Simulation summary

When HfZrCGe in No. 187 is calculated with HSE, the density of electronic states g(E) within roughly 0.4 eV on either side of the Fermi level is 0.298 states/eV per atom. When BaNiGe in Pnma is calculated with vdW-DF2, the average volume per atom is 27.5 Å3/atom. Experimentally, it has a volume of 25.03 Å³/atom (293 K, diffraction).